First-principles data

Calculations on Pb₈S₂Se₃Te₃ [Pmm2, No. 25] ([001] axis strained uniaxially by +2%) with LDA yield a calculated Eg^dir of 0.511 eV.
Calculations on MnPtSb [F-43m] with r2SCAN yield an electronic DOS in a window of about ±0.2 eV centered on the Fermi energy of 0.300 states/eV per atom, an average Fermi velocity of 8.151 10⁵ m/s, a spin polarisation in the vicinity of the Fermi level of 41.98 %, a shear modulus (VRH average) of 36.40 GPa, a VRH-averaged elastic modulus E of 99.08 GPa and an elastic stiffness c11 of 154.0 GPa.
With PBEsol, we obtain for CaMg₂Bi₂ [P3̄m1, No. 164] (+1% isotropic strain within the (0001) plane) a lowest Γ-point phonon frequency excluding acoustic modes (imaginary reported as negative) of 56.42 cm-1.
With mBJ, we obtain for Sn3SSeTe [I4mm] (+2% biaxial strain in the (100) plane) (remark: doubtful: the gap is so narrow that the bands may be crossed or inverted) a calculated Eg of 0.1 eV.
Calculations on Sr₄Hf₃O₁₀ [I4/mmm, No. 139] with SevenNet-0 (machine-learned potential) yield an average volume per atom of 15 Å³ per atom.
With PBE, we obtain for NaLi₂Bi₃S₆ [C2/m, No. 12] (-1.5% isotropic strain within the (010) plane) a lattice parameter a of 6.860 Å, a unit-cell parameter b of 12.15 Å, a cell length c of 6.803 Å, a D_calc of 5.327 g/cm3, a mean nearest-neighbour distance of 2.753 Å and a d_min(S–first shell) of 2.728 Å.
With PBEsol, we obtain for Mg3Zn5O8 [P3m1] (+1% uniaxial strain along [1-100]) an effective mass of electrons of 0.24 m0.
With r2SCANh, we obtain for ordered Sc₀.₅Al₀.₅N [P4/mmm, No. 123] (-2% isotropic strain within the (110) plane) a calculated Eg^dir of 1.762 eV.
Calculations on La2ScAlO6 [P4/mmm] with PBE (remark: doubtful: it includes the strain energy of another functional's geometry) yield a formation energy from the elements of -3.3 eV atom⁻¹.
With MEAM (force field), we obtain for CoFe [Cmmm] (+0.75% uniaxial strain along [001]) an energy relative to the unstrained structure of 0.445 meV per atom and a uniaxial normal stress (compression negative) of 1.681 GPa.
With PBE, we obtain for CdMnTe₂ [Cm, No. 8] (under uniaxial strain of +3% in the [100] direction, other dimensions fixed) an effective mass of electrons of 0.13 m0.
With LAK, we obtain for TiBiFe₂O₆ [R3, No. 146] ([0001] axis strained uniaxially by -2.4%) an electronic DOS in a window of about ±0.2 eV centered on the Fermi energy of 0.706 states/eV per atom, a spin polarisation in the vicinity of the Fermi level of -22.12 % and a maximum atom-resolved spin moment of 3.875 Bohr magnetons.
With PBE, we obtain for NbZrCrN3 [P3m1] a formation energy from the elements of -1.0 eV atom⁻¹.
Calculations on a sheet of VSe₂ (lattice parameters set to NbSe₂ values) with PBE yield a maximum atom-resolved spin moment of 1.101 Bohr magnetons.
With PBE, we obtain for NbMo₃S₆Se₂ [P3m1, No. 156] an electronic DOS in a window of about ±0.4 eV centered on the Fermi energy of 0.198 states/eV per atom.
With PBE+D3, we obtain for Au2PbS3 [Cc] (+1% uniaxial strain along [010], other dimensions held) an effective mass of electrons of 0.34 m0.
Calculations on ScBiFe₂O₆ [R3, No. 146] with PBEsol yield a formation energy from the elements of -1.8 eV atom⁻¹.
Calculations on Li5AuCl6 [C2/m] with LDA yield a mean distance between the gold site and the 6 closest atoms of 2.809 Å.
Calculations on Mg₃As₂ [Pn3̄m, No. 224] with LDA yield an average volume per atom of 23 Å³ per atom. Experiment gives it a volume of 22.70 Å³/atom (diffraction).
With r2SCAN, we obtain for ZrNbSi₄ [C2/m, No. 12] an average volume per atom of 16 Å³ per atom.
With LDA, we obtain for Ba2AlTaO6 [P4/mmm] a formation energy from the elements of -3.4 eV atom⁻¹.
Calculations on a sheet of ZrTe2O8 with revPBE yield an EA of 6.3 eV.
Calculations on Ge₃Si₁₁ [R3m, No. 160] ([0001] axis strained uniaxially by -1%) with PBEsol (remark: doubtful: the gap is so narrow that the bands may be inverted) yield a reciprocal of the direction-averaged inverse hole effective mass of 0.194 m0.
Calculations on Ti₂RuIrO₈ [Cmm2, No. 35] ([010] axis strained uniaxially by -3%) with PBE yield a net magnetization of 0.1 Bohr magnetons per atom.
Calculations on MgScInC [P6̄m2, No. 187] with PBEsol yield an electronic DOS in a window of about ±0.2 eV centered on the Fermi energy of 0.522 states/eV per atom.
With PET-OMAD-S+D3(BJ) (machine-learned potential), we obtain for SrTiO₃ [P4/mbm, No. 127] (+1.6% isotropic strain within the (110) plane) an average volume per atom of 12 Å³ per atom. As measured, unstrained SrTiO3 (Pm-3m) has a volume of 11.91 Å³/atom (diffraction).
Calculations on ordered Mg₀.₅Zn₀.₅Ni [Fm3̄m, No. 225] (lattice parameters set to MgNi₂Sn values) with PBEsol yield a calculated Eg of 0.0 eV.
Calculations on TaNbC2 [R-3m] (+1.5% uniaxial strain along [0001]) with MACE-MPA-0 (machine-learned potential) yield an average volume per atom of 11 Å³ per atom.
With r2SCAN+rVV10, we obtain for NaF [F-43m] an average volume per atom of 16 Å³ per atom. In the lab, NaF (Fm-3m) shows a volume of 12.49 Å³/atom (341 K, diffraction).
Calculations on Ba₃HfTi₂O₉ [P4mm, No. 99] (biaxially strained by -3.6% in the (001) plane, cell otherwise fixed) with PBE yield an energy relative to the unstrained structure of 48.30 meV per atom and an average in-plane stress (tensile positive) of -16.70 GPa.
With PBEsol, we obtain for ordered AlSb₀.₇₅P₀.₂₅ [P4̄3m, No. 215] a lowest Γ-point phonon frequency excluding acoustic modes (imaginary reported as negative) of 65.39 cm-1.
Calculations on Ga₃N₂P [P3m1, No. 156] with LDA yield an electronic DOS in a window of about ±0.4 eV centered on the Fermi energy of 0.052 states/eV per atom.